First-principles data

| formula | symmetry | system | theory | remark | result | experiment |
|---|---|---|---|---|---|---|
| K₄SnTe₄ | No. 215 | - | DFT (PBE) | - | Hill-averaged shear modulus GH 5.49 GPa; E_Hill 14.44 GPa; elastic constant C11 24.76 GPa; elastic constant C12 7.22 GPa; elastic constant C44 3.97 GPa | - |
| AgAs₂AuSr₂ | No. 187 | - | PET-OMat-S (machine-learned potential) | - | Hill-averaged shear modulus GH 29.10 GPa; E_Hill 73.64 GPa; elastic constant C11 119.1 GPa; elastic constant C12 47.88 GPa; elastic constant C13 26.81 GPa; elastic constant C33 62.30 GPa | - |
| InNaO | No. 123 | - | MACE-MPA-0 (machine-learned potential) | - | Hill-averaged shear modulus GH 37.92 GPa; E_Hill 94.35 GPa; highest Γ-point phonon frequency of the simulation cell 376.0 cm-1 | - |
| ordered Ta₀.₅Nb₀.₅MoP₂ | No. 156 | - | SevenNet-l3i5 (machine-learned potential) | - | Hill-averaged shear modulus GH 98.63 GPa; E_Hill 255.7 GPa; elastic constant C11 272.8 GPa; elastic constant C12 133.8 GPa; elastic constant C13 175.3 GPa; elastic constant C33 448.3 GPa | - |
| CsF₆GeRb | No. 156 | - | SevenNet-l3i5 (machine-learned potential) | - | Hill-averaged shear modulus GH 7.50 GPa; E_Hill 18.87 GPa; elastic constant C11 36.59 GPa; elastic constant C12 13.48 GPa; elastic constant C13 6.47 GPa; elastic constant C33 11.93 GPa | - |
| Si₅Sn | No. 156 | - | DFT (PBEsol) | - | Hill-averaged shear modulus GH 46.42 GPa; E_Hill 116.5 GPa; elastic constant C11 142.3 GPa; elastic constant C12 50.51 GPa; elastic constant C13 40.02 GPa; elastic constant C33 166.0 GPa | - |
| NiPtAl5 | R3m | - | EAM (force field) | doubtful: it relaxed to a cell whose proportions differ from the given one's by over 8% | Hill-averaged shear modulus GH 36.50 GPa; E_Hill 96.65 GPa; elastic constant C11 177.3 GPa; elastic constant C12 87.96 GPa; elastic constant C13 62.75 GPa; elastic constant C33 96.35 GPa | - |
| ordered Sc₀.₇₅Al₀.₂₅N | No. 47 | - | PET-OMat-S (machine-learned potential) | - | Hill-averaged shear modulus GH 149.2 GPa; E_Hill 360.3 GPa; Poisson's ratio (Hill) 0.207; speed of sound (longitudinal, polycrystalline) 9.847 km s⁻¹; transverse wave speed cT in a polycrystalline solid 5.983 km s⁻¹; Debye characteristic temperature from elastic data 889.0 K | - |
| GaN | No. 194 | - | AM05 | - | Hill-averaged shear modulus GH 89.41 GPa; E_Hill 226.1 GPa; energy relative to wurtzite 233.0 meV per atom; Poisson's ratio (Hill) 0.264; speed of sound (longitudinal, polycrystalline) 6.704 km s⁻¹ | GaN (P63mc): shear modulus 123 GPa (isotropic average of measured elastic constants), Young's modulus 320 GPa, longitudinal speed of sound 7.799 km/s (single crystal, average of measured single-crystal elastic constants); GaN (wurtzite, P63mc): Poisson's ratio 0.23 |
| cubic perovskite CaO₃Sn | No. 221 | - | DFT (PBEsol) | - | Hill-averaged shear modulus GH 83.90 GPa; E_Hill 209.4 GPa; elastic constant C11 281.5 GPa; elastic constant C12 67.21 GPa; elastic constant C44 71.18 GPa | CaO3Sn (Pnma): shear modulus 88 GPa (powder, ultrasonic interferometry) |
| wurtzite GaSb | No. 186 | - | PET-MAD-S 1.6 (machine-learned potential) | - | Hill-averaged shear modulus GH 31.39 GPa; E_Hill 77.69 GPa; relative energy vs. the sphalerite-type polymorph 11.87 meV per atom | GaSb (cubic, F-43m): Young's modulus 76 GPa (298 K); GaSb (zincblende, F-43m): shear modulus 35.4 GPa (isotropic polycrystal average) |
| AsNb | No. 109 | on the lattice of NbP | CHGNet 0.3.0 (machine-learned potential) | - | Hill-averaged shear modulus GH 47.97 GPa; E_Hill 136.3 GPa; elastic constant C11 364.0 GPa; elastic constant C12 293.6 GPa; elastic constant C13 265.5 GPa; elastic constant C33 283.8 GPa | - |
| PtTe₂ | No. 205 | - | PET-OMat-S (machine-learned potential) | - | Hill-averaged shear modulus GH 18.56 GPa; E_Hill 51.95 GPa; elastic constant C11 109.5 GPa; elastic constant C12 74.97 GPa; elastic constant C44 19.47 GPa; Poisson's ratio (Hill) 0.400 | - |
| L11 CoPt | - | - | MACE-MPA-0 (machine-learned potential) | - | Hill-averaged shear modulus GH 106.8 GPa; E_Hill 278.5 GPa; E − E(P4/mmm) 53.78 meV per atom; Poisson's ratio (Hill) 0.304; speed of sound (longitudinal, polycrystalline) 4.967 km s⁻¹; transverse wave speed cT in a polycrystalline solid 2.635 km s⁻¹ | CoPt (phase not stated): Young's modulus 196.13 GPa (tempered after quenching, partly ordered) |
| B1 CdO | - | - | DFT (PBEsol) | - | Hill-averaged shear modulus GH 48.30 GPa; E_Hill 130.6 GPa; Poisson's ratio (Hill) 0.352; speed of sound (longitudinal, polycrystalline) 5.082 km s⁻¹; transverse wave speed cT in a polycrystalline solid 2.430 km s⁻¹; Debye characteristic temperature from elastic data 345.7 K | Debye temperature 450 K |
| ordered MgSn₀.₅Ge₀.₅O₃ | No. 146 | - | rigid-ion Morse (force field) | - | Hill-averaged shear modulus GH 78.91 GPa; E_Hill 204.2 GPa; elastic constant C11 328.6 GPa; elastic constant C12 130.3 GPa; elastic constant C13 85.09 GPa; elastic constant C33 251.2 GPa | - |